Simulation summary

- WRb2Cl6 (Fm-3m), at 0.5 GPa: r²SCAN volume 26.6 Å³/atom; vs measured: WRb2Cl6 (Fm-3m) at ambient pressure: volume 27.42 Å³/atom (293 K, diffraction)
- MoW2O9 (Cmmm): GGA-PBE volume 15.2 Å³/atom
- Mn2LaGe2 (I4/mmm): GGA-PBE volume 18.3 Å³/atom
- Al12CuRu (Amm2): GGA-PBE volume 16.0 Å³/atom
- YB2C2 (P4/mbm): GGA-PBE volume 10.2 Å³/atom
- Pt5SSe5Te4 (P3m1): PBE+D3(BJ) volume 21.1 Å³/atom
- PtAs2 (Pa-3): GGA-PBEsol volume 17.8 Å³/atom; vs measured: volume 17.70 Å³/atom (diffraction)
- SnSi11 (C222), at 6 GPa: GGA-PBEsol volume 15.2 Å³/atom
- In (Pm-3m): GGA-PBEsol volume 27.5 Å³/atom; vs measured: In (I4/mmm): volume 26.02 Å³/atom (diffraction)
- Ge2STe (Cm): GGA-PBEsol volume 22.8 Å³/atom
- SnZrSr2O6 (P4/mmm): revPBE volume 14.6 Å³/atom
- Al9Ni3Eu (R32): PBE+U volume 16.6 Å³/atom
- NaKH2O2 (Pm): GGA-PBEsol volume 13.2 Å³/atom
- B1 ZrC: DFT-LDA volume 12.5 Å³/atom; vs measured: volume 12.98 Å³/atom (298 K, diffraction)
- Mn2FeCoNi12 (I4/mmm): GGA-PBEsol volume 10.7 Å³/atom
- ilmenite-type TaLiO3: revPBE volume 11.9 Å³/atom; vs measured: TaLiO3 (R3c): volume 10.56 Å³/atom (diffraction)